Simulation summary

r2SCAN+U run on GaO₄V (Cmcm, orthorhombic) finished: static permittivity = 10.4
PBE0 run on ordered Hf₀.₅Ti₀.₅O₂ (I4₁/amd, tetragonal) finished: static permittivity = 23.1 [measured: Hf0.5Ti0.5O2 (alloy, Pbcn): static permittivity = 33 (293 K, dielectric measurement at 1 kHz)]
r2SCAN+rVV10 run on Na₂Pb₂Te₃ (R3̄m, rhombohedral) finished: static permittivity = 74.9
r2SCANh run on HgMoO₆Ti (Pbcn, orthorhombic) finished: static permittivity = 39.0
PBEsol+U run on FeNbO₆Pb₂ (R3, rhombohedral) finished: static permittivity = 129.4 [measured: Pb(Fe0.5Nb0.5)O3 (alloy): static permittivity = 2000 (ceramic, 298 K, approximate value, bulk pressed pellets)]
PBE0 run on BaGaO₆SrTa (F4̄3m, cubic) finished: static permittivity = 32.1
r2SCAN+rVV10 run on Ge₄Pb₃SnTe₈ (Cm, monoclinic) finished: static permittivity = 242.4
HSE06 run on Zn2SiO4 (Pbca) finished: static permittivity = 7.7 [measured: Zn2SiO4 (willemite, R-3): static permittivity = 6.5 (ceramic, microwave frequency, up to 97% dense)]
r2SCAN+U, with HSE06's ε∞ run on Ta2V4O9 (P-3c1) finished: static permittivity = 18.1
r2SCANh run on GaAl3O6 (R-3) finished: static permittivity = 10.7
PBE0 run on CdF₅Lu (C2/c, monoclinic) finished: static permittivity = 9.5
HSEsol run on La₂NbO₁₂Ta₂Y (C2/c, monoclinic) finished: static permittivity = 19.5
r2SCAN run on Sc10TaNb9O40 (C2) finished: static permittivity = 90.8
r2SCAN+U, with HSE06's ε∞ run on Cu₂O₇V₂ (P1̄, triclinic) finished: static permittivity = 10.6
r2SCAN run on InO₃Rh (R3̄, rhombohedral) finished: static permittivity = 12.2
r2SCAN+rVV10 run on Ge₂PbSnTe₄ (R3m, rhombohedral) finished: static permittivity = 195.8
r2SCAN run on B₄Be₄O₂₁Si₄Sr₃ (P2₁, monoclinic) finished: static permittivity = 10.5
r2SCAN run on AcBe₂O₅Sm (C2, monoclinic) finished: static permittivity = 33.1
r2SCAN+D4 run on AsBiO₃ (P2₁/c, monoclinic) finished: static permittivity = 17.9
HSEsol run on Tl2Hg4AlBr3Cl6 (P1) finished: static permittivity = 12.6
r2SCANh run on Cd2SnGeP4 (I-4) finished: static permittivity = 12.4
r2SCAN+rVV10 run on InSbSe₃ (Pnma, orthorhombic) finished: static permittivity = 29.3
r2SCAN run on NaGaTe2 (Cmc21) finished: static permittivity = 10.2
r2SCAN run on Al₂B₂O₇Sr (P6̄, hexagonal) finished: static permittivity = 5.3